Q: What does vdW-DF-cx give for Bi₂InSbS₂Te₄ (space group Pm, #6) (remark: doubtful: it includes the strain energy of another functional's geometry)?
A: The heat of formation is -0.3 eV per atom.

Task: estimate the PET-MAD-S 1.6 (machine-learned potential) result for a boron atom occupying a carbon lattice site (site 2 of 2) in Si₂CGe (space group P3m1, #156) (site fraction 1/8).
Answer: substitution energy -0.6 eV

Task: estimate the r²SCAN+rVV10 result for the TiCrC₂ (112̄0) surface (space group R3̄m, #166) (5.9 Å slab).
Answer: theoretical bandgap 0.0 eV

Task: estimate the optB88-vdW result for the NbMo (110) surface (space group I4₁/amd, #141) (4.5 Å slab).
Answer: vacuum work function 4.6 eV

Task: estimate the DFT (PBEsol) result for Rb4B4Se5S7 (space group P1) (remark: doubtful).
Answer: electron effective mass m* 1.83 m₀

Q: What does DFT (r2SCAN) give for a tin atom occupying a silicon lattice site in orthorhombic PtSi (site fraction 1/16)?
A: The substitution energy is 0.8 eV.

Q: What does DFT (r2SCAN) give for the (010) surface of Au2O3 (space group Fdd2) (6.4 Å film)?
A: The CBM depth below vacuum is 6.4 eV.

Q: What does DFT (r2SCAN) give for Ti₂CO₆ (space group C222, #21) (remark: doubtful)?
A: The electron effective mass m* is 1.60 m₀.

Task: estimate the MACE-MPA-0 (machine-learned potential) result for LiCd (space group R3̄m, #166).
Answer: heat of formation -0.2 eV per atom

Q: What does DFT (PBEsol) give for a gallium atom occupying a silicon lattice site (site 2 of 7) in 21R-SiC (with 14.3% gallium) (remark: doubtful)?
A: The theoretical maximum bandgap in the neighbourhood of the Fermi energy is 0.584 eV.
Measurements on undoped SiC (21R, R3m) find a band gap of 2.86 eV (exciton energy gap, at 4.2 or 6 K).

Task: estimate the SCAN result for a neutral germanium antisite on the silicon site (site 2 of 9) in GeSi₉ (space group Cm, #8) (Si-rich limit, 30-atom supercell) (remark: doubtful: it includes the strain energy of another functional's geometry).
Answer: formation energy 0.0 eV

Q: What does DFT (PBE) give for the Si₃CGe₂ (100) surface (space group I4̄m2, #119) (9.1 Å slab) (remark: doubtful: it includes the strain energy of another functional's geometry)?
A: The E_surf is 0.8 J m-2.

Task: estimate the DFT (r2SCAN) result for a phosphorus atom occupying an oxygen lattice site (next to 2 Ti) in Y₃TiO₆ (space group P6̄2m, #189) (with 16.7% phosphorus).
Answer: unit-cell edge length a 6.949 Å, unit cell dimension c 4.535 Å, average distance from the impurity site to the 2 nearest atoms 2.268 Å and relative change in mean atomic volume 10.82 %

Q: What does optB88-vdW give for HfC (space group Immm, #71)?
A: The density of states within about 0.4 eV of the Fermi energy is 0.144 states/eV per atom.

Q: What does DFT (PBE) give for an indium atom occupying a lead lattice site in matlockite (PbFCl) (doped with 25% indium and biaxially strained by -1.5% in the (001) plane)?
A: The unit-cell edge length a is 4.081 Å, the unit cell dimension c is 7.519 Å, the average distance from the impurity site to the 4 nearest atoms is 2.404 Å and the relative change in mean atomic volume is -0.515 %.

Q: What does PET-OMat-S (machine-learned potential) give for the LaCo₂Ge₂ (100) surface (space group I4/mmm, #139) (6.0 Å slab)?
A: The E_surf is 1.4 J m-2.

Task: estimate the DFT (PBEsol) result for the CeFeSi (100) surface (space group P4/nmm, #129) (6.0 Å slab).
Answer: vacuum work function 3.2 eV

Task: estimate the PBE+D3(BJ) result for Sn₄AsP₃ (space group Pm3̄m, #221).
Answer: heat of formation -0.1 eV per atom

Q: What does DFT (PBEsol) give for the hexagonal NbB₂ (112̄0) surface (9.3 Å slab)?
A: The vacuum work function is 4.7 eV.
Experiment gives NbB2 (P6/mmm) a work function of 3.65 eV (probably effective work function, thermionic emission).

Task: estimate the MACE-MPA-0 (machine-learned potential) result for CdMgZnO₃ (space group Cm, #8).
Answer: Hill-averaged shear modulus GH 30.85 GPa, VRH Young's modulus 84.21 GPa, maximum zone-centre phonon frequency ω_max of the modelled cell 540.2 1/cm, alloy formation enthalpy from the Cm parent compounds CdZn₂O₃ and CdMg₂O₃ -4.605 meV atom⁻¹, Poisson's ratio (Hill) 0.365 and longitudinal sound velocity vl (polycrystalline) 5.354 km/s

Q: What does PET-MAD-S 1.6+D3(BJ) (machine-learned potential) give for InGaS₂ (space group R3m, #160)?
A: The heat of formation is -0.8 eV per atom.

Task: estimate the PET-MAD-S 1.6 (machine-learned potential) result for the (11-20) surface of Hg2SSe (space group P3m1) (8.7 Å film).
Answer: E_surf 0.2 J m-2

Task: estimate the rev-vdW-DF2 result for a nanosheet of CrPS₄ (space group C2/m, #12) (2L).
Answer: maximum local spin moment 2.775 μ_B

Q: What does PET-OMat-S+D3(BJ) (machine-learned potential) give for SnPtS₄ (space group C2/m, #12)?
A: The cell volume per atom is 21 Å3/atom.

Task: estimate the SevenNet-l3i5 (machine-learned potential) result for a neutral N vacancy (site 2 of 2) in β-Si3N4 (space group P63/m) (28-atom cell, Si-rich).
Answer: formation energy 3.3 eV

Q: What does DFT (PBEsol) give for a neutral cesium monovacancy in Cs₂Rb (space group Fmmm, #69) (27-atom simulation cell)?
A: The density of states within about 0.4 eV of the Fermi energy is 1.079 states/eV per atom.

Q: What does DFT (LDA) give for GeO₂ (space group P6₃/mmc, #194)?
A: The cell volume per atom is 21 Å3/atom.
Experimentally, GeO2 (P42/mnm) has a volume of 9.20 Å³/atom (diffraction).

Q: What does DFT (PBEsol) give for the Si₃As₃N (0001) surface (space group P6₃/m, #176) (9.6 Å slab)?
A: The theoretical direct gap Eg,dir is 1.349 eV.

Q: What does rSCAN give for the (0001) surface of trigonal Te (space group P3121) (17.9 Å film)?
A: The vacuum work function is 5.2 eV.
Experiment gives Te (P3121) a work function of 4.7 eV (polycrystal, preferred literature value).

Task: estimate the PW91 result for the Ru₂PAs (010) surface (space group Pmn2₁, #31) (5.6 Å slab) (remark: doubtful: it includes the strain energy of another functional's geometry).
Answer: E_surf 1.7 J m-2

Task: estimate the DFT (PBEsol) result for the (0001) surface of rhombohedral Sb (space group R-3m) (11.1 Å film).
Answer: avg. NN distance rNN 2.912 Å, film thickness (nucleus to nucleus) 8.910 Å and shortest interatomic contact 2.908 Å

Task: estimate the HSE06@PBE result for the ZnSnO₃ (100) surface (space group C2/m, #12) (6.3 Å slab).
Answer: theoretical direct gap Eg,dir 2.210 eV
When bulk ZnSnO3 (R-3) is measured, the band gap is 3.7 eV (powder, optical absorption).